Calculations on C49 Si2Ti (-2% [010] uniaxial strain) with PET-OMat-S (machine-learned potential) yield a volume of 14 Å³ per atom. In experiments on unstrained Si2Ti (Fddd), the volume is 14.14 Å³/atom (diffraction). Calculations on Al5Cu3Mn3Zn [P4mm] with WC yield a density of states within about 0.4 eV of the Fermi level of 0.443 states/eV per atom, a spin polarisation near the Fermi level of -21.10 % and a largest spin moment on one atom of 2.279 μB. With DFT-PBEsol, we obtain for Al2N3Sc [P3m1] (+1.5% [1-100] uniaxial strain) (remark: without LO-TO splitting) a highest zone-center phonon frequency of 797 cm⁻¹. Calculations on rutile CoF2 ((001) in-plane biaxial strain of -3.6%, no out-of-plane cell relaxation) with PET-OMat-S (machine-learned potential) yield an energy relative to the unstrained cell of 22.07 meV/atom and a mean in-plane stress, positive in tension of -8.836 GPa.